We ran PET-OMat-S (machine-learned potential) on TiS2 (space group Pca21) and found that its volume is 17.6 Å3/atom. Measurements on TiS2 (C2/m) find a volume of 39.12 Å³/atom (diffraction).
We ran r²SCAN+SOC on KNaIn7 (space group No. 156) and found that its calculated bandgap energy is 0.00 eV.
We ran revTPSS on Ta2O5 (space group Cmmm) (-2.4% uniaxial strain along [001]) and found that its calculated bandgap energy is 2.25 eV. Measurements on unstrained Ta2O5 (phase not stated) find a band gap of 4.0 eV.
We ran GGA-PBEsol on InBP2 (space group No. 115) and found that its wavenumber of the lowest-lying optical phonon at the Brillouin zone centre (negative if imaginary) is 112.5 1/cm.
We ran GGA-PBE on Zn4Se2STe (space group No. 6) (+0.75% equibiaxial strain in (010)) and found that its me* is 0.11 m0.
We ran GLLB-SC on MgZnSiO4 (space group No. 12) and found that its me* is 0.43 m0.
When a nanosheet of WSeTe is calculated with LDA (remark: doubtful), the ionization potential is 5.56 eV.
When a nanosheet of GeSe (germanium monoselenide) is calculated with WC, the ionization potential is 4.54 eV.
When HfZrGe2O8 (space group No. 82) is calculated with MACE-MPA-0+D3(BJ) (machine-learned potential), the G_VRH is 94.46 GPa, the E_VRH is 247.8 GPa, the single-crystal elastic constant C11 is 400.2 GPa, the single-crystal elastic constant C12 is 152.7 GPa, the single-crystal elastic constant C13 is 141.4 GPa and the single-crystal elastic constant C33 is 318.5 GPa.
When Sr2ZrPbO6 (space group No. 123) is calculated with SevenNet-l3i5 (machine-learned potential), the volume is 15.2 Å3/atom.
When WC-type MoN (space group P-6m2) is calculated with r²SCAN (remark: without LO-TO splitting), the maximum zone-center phonon frequency (no LO-TO splitting) is 497 1/cm.
When Ga4N3Sb (space group No. 156) is calculated with PET-OMat-S (machine-learned potential), the volume is 16.9 Å3/atom.
When BaInBO3F2 (space group No. 190) is calculated with SevenNet-0 (machine-learned potential), the volume is 14.1 Å3/atom.
We ran PET-OMAD-S (machine-learned potential) on a nanosheet of Ca2CuO2Br2 (biaxial in-plane strain ε = +1.6%) (remark: without LO-TO splitting) and found that its maximum zone-center phonon frequency (no LO-TO splitting) is 568 1/cm.
When Zr3Ge3N8 (space group R-3m) is calculated with GGA-PBEsol, the wavenumber of the lowest-lying optical phonon at the Brillouin zone centre (negative if imaginary) is 91.56 1/cm, the ⟨ε∞⟩ is 9.384 and the long-wavelength refractive index n∞ averaged over polarisation directions is 3.063.
We ran PET-OMat-S (machine-learned potential) on Ti3Hf3Al2C4 (space group No. 164) and found that its single-crystal elastic constant C44 is 105.9 GPa.
We ran GGA-PBEsol on MgCu2-type SrAl2 (space group No. 227) and found that its volumetric mass density is 3.407 g/cc, its average distance from each atom to its closest neighbor is 3.067 Å, its unit-cell parameter a is 8.203 Å and its average nearest-neighbor distance at the 16-coordinate Sr site is 3.439 Å. When it is measured, a = 8.325 Å. When SrAl2 (orthorhombic, Imma) is measured, the density is 3.12 g/cm³.
When Sr2CaTi2O7 (space group I4mm) is calculated with GGA-PBE, the unit-cell parameter a is 3.921 Å, the cell parameter along the c axis is 20.15 Å, the volumetric mass density is 4.535 g/cc and the average distance from each atom to its closest neighbor is 2.096 Å.
When CuAl2O4 (copper aluminate) (space group No. 227) is calculated with GGA-PBE, the volume is 9.7 Å3/atom. Measurements on it find a volume of 9.33 Å³/atom (diffraction).
We ran PBE+D3(BJ) on IrS2 (iridium(IV) sulfide) (space group No. 62) and found that its volume is 16.6 Å3/atom. Experimentally, IrS2 (Pnma) has a volume of 16.54 Å³/atom (diffraction).
We ran GGA-PBE on Mg14ZrSn (space group Amm2) and found that its volumetric mass density is 2.520 g/cc, its average distance from each atom to its closest neighbor is 3.101 Å, its unit-cell parameter a is 10.38 Å, its unit-cell parameter b is 6.236 Å, its cell parameter along the c axis is 11.20 Å and its average nearest-neighbor distance at the 12-coordinate Zr site is 3.172 Å.
When CaSrTiZrO6 (space group No. 216) is calculated with HSE, the calculated smallest direct gap is 3.995 eV.
When NbMo3 (space group No. 10) is calculated with GGA-PBEsol, the density of states N(E) averaged over approximately EF ± 0.4 eV is 0.525 states/eV per atom.
When TaZrCu (space group I4mm) is calculated with WC, the density of states N(E) averaged over approximately EF ± 0.2 eV is 0.932 states/eV per atom.
We ran GGA-PBEsol on 2H-silicon carbide (space group No. 186) (-1.5% equibiaxial strain in (0001)) and found that its wavenumber of the lowest-lying optical phonon at the Brillouin zone centre (negative if imaginary) is 252.3 1/cm.
When MoSi3C4 (space group No. 156) is calculated with LDA, the density of states N(E) averaged over approximately EF ± 0.2 eV is 0.234 states/eV per atom.
We ran PET-OMat-S (machine-learned potential) on Zr7V (space group No. 187) and found that its wavenumber of the lowest-lying optical phonon at the Brillouin zone centre (negative if imaginary) is 32.60 1/cm.
When ordered AlP0.8As0.2 (space group No. 82) (under uniaxial strain of -1.2% in the [001] direction) is calculated with GGA-PBEsol, the volume is 20.9 Å3/atom.
We ran r²SCAN on Mn6InGaC2 (space group No. 123) and found that its density of states N(E) averaged over approximately EF ± 0.2 eV is 0.545 states/eV per atom, its spin polarization around the Fermi energy is -23.80 % and its highest spin magnetic moment among all atomic sites is 3.212 μ_B.
When MoCrO5S (space group Pm) (-1.5% biaxial strain in the (001) plane) is calculated with PBE+D3(BJ), the unit-cell parameter a is 4.228 Å, the unit-cell parameter b is 6.102 Å, the cell parameter along the c axis is 5.620 Å, the volumetric mass density is 3.205 g/cc, the average distance from each atom to its closest neighbor is 1.722 Å and the d_min(S–first shell) is 1.998 Å.
We ran AM05 on beta′-CuZn and found that its density of states N(E) averaged over approximately EF ± 0.4 eV is 0.253 states/eV per atom.
When AsPN2Cl4 (space group No. 8) is calculated with HSE, the calculated smallest direct gap is 4.207 eV.